Calculated properties

Crystal, Symmetry, System, Theory, Remark, Result, measured
kesterite AgCuZnSnSe4, -, "Hf(Sn) center, 1 out of 4", r²SCAN, -, computed largest gap near EF 0.402 eV; computed E_LUMO − E_HOMO 0.402 eV, "AgCuZnSnSe4 (alloy, I-4): band gap = 1.12 eV (film)"
SrTiSn3, P63/mmc, "(11-20) surface, 10.4 Å film", HISS, -, computed band gap 0.0 eV, -
GaAl2P2Sb, I-4m2, "(100) slab, 10.0 Å thick layer", HSE, -, ionization potential 5.3 eV, -
Li2PdI6, P-31m, -, PET-OMAD-S+D3(BJ) (machine-learned potential), without LO-TO splitting, ω_max(Γ) 290 1/cm, -